formula	symmetry	method	V/N [Å3/atom]	experiment
Al2CTe	I-42d	HSE06+D3	18	-
cubic AuPdTi6	No. 200	PBEsol	16	-
KTcO4	Pbcn	r2SCAN+rVV10	17	KTcO4 (I41/a): volume = 16.99 Å³/atom (diffraction)
trigonal Zn2Mg7As2Te6	No. 164	r2SCAN+rVV10	24	-